Simulation summary

DFT-HSE06 run on TiMnF6 (No. 148) finished: largest local magnetic moment (spin contribution) = 4.476 Bohr magnetons
DFT (LDA) run on cubic FeSrO3, magnetic configuration: parallel finished: largest local magnetic moment (spin contribution) = 2.495 Bohr magnetons; vs experimental value: FeSrO3 (Pm-3m): ordered moment 2.96 μB (for Fe, at 2 K, by neutron diffraction, on a single crystal)
DFT-r2SCAN run on Al2CoPd6 (No. 69) finished: largest local magnetic moment (spin contribution) = 2.153 Bohr magnetons
MS-PBEl run on PtMn (P4/mmm), +1% biaxial strain in the (100) plane finished: largest local magnetic moment (spin contribution) = 3.829 Bohr magnetons; vs experimental value: unstrained PtMn (P4/mmm): ordered moment 4.3 μB (for Mn, neutron diffraction)
PBE0 run on Mn3CaSiGe3O12 (No. 148), at the lattice parameters of CaCu3SiGe3O12 finished: largest local magnetic moment (spin contribution) = 4.583 Bohr magnetons
DFT-HSE06 run on RuRbO3 (No. 14) (remark: not the ground state; doubtful) finished: largest local magnetic moment (spin contribution) = 0.650 Bohr magnetons
TM run on Mn5SeTe4 (No. 119) (remark: not the ground state) finished: largest local magnetic moment (spin contribution) = 4.424 Bohr magnetons
LMBJ run on IrRbF6 (No. 166) finished: largest local magnetic moment (spin contribution) = 1.603 Bohr magnetons
DFT-HSE06 run on layered perovskite NiRb2F4, magnetic configuration: parallel finished: largest local magnetic moment (spin contribution) = 1.807 Bohr magnetons
DFT-r2SCAN run on Mn2P2O7 (No. 12), at the lattice parameters of Co2P2O7 finished: largest local magnetic moment (spin contribution) = 4.561 Bohr magnetons
BEEF-vdW run on WMnRaO6 (No. 149), at p = 6 GPa finished: largest local magnetic moment (spin contribution) = 2.755 Bohr magnetons
PBE+U run on VTl3F7 (No. 8) finished: largest local magnetic moment (spin contribution) = 0.990 Bohr magnetons
DFT-HSE06 run on PbFeBa2O6 (No. 123) finished: largest local magnetic moment (spin contribution) = 3.633 Bohr magnetons
DFT-PBEsol run on MnO (Cm) finished: largest local magnetic moment (spin contribution) = 4.034 Bohr magnetons; vs experimental value: MnO (Fm-3m): ordered moment 4.58 μB (for Mn)
DFT (LDA) run on Pd2USi2 (No. 139), under biaxial strain of +3.6% in the (001) plane, other dimensions fixed (remark: doubtful: the result may have an error that comes from the set-up or the analysis) finished: largest local magnetic moment (spin contribution) = 1.933 Bohr magnetons; vs experimental value: unstrained Pd2USi2 (ThCr2Si2 type, I4/mmm): ordered moment 2 μB (for U)
PBEsol+SOC run on Np3Te4 (No. 220) finished: largest local magnetic moment (spin contribution) = 3.709 Bohr magnetons, maximum magnitude of the site-projected orbital moment = 3.342 Bohr magnetons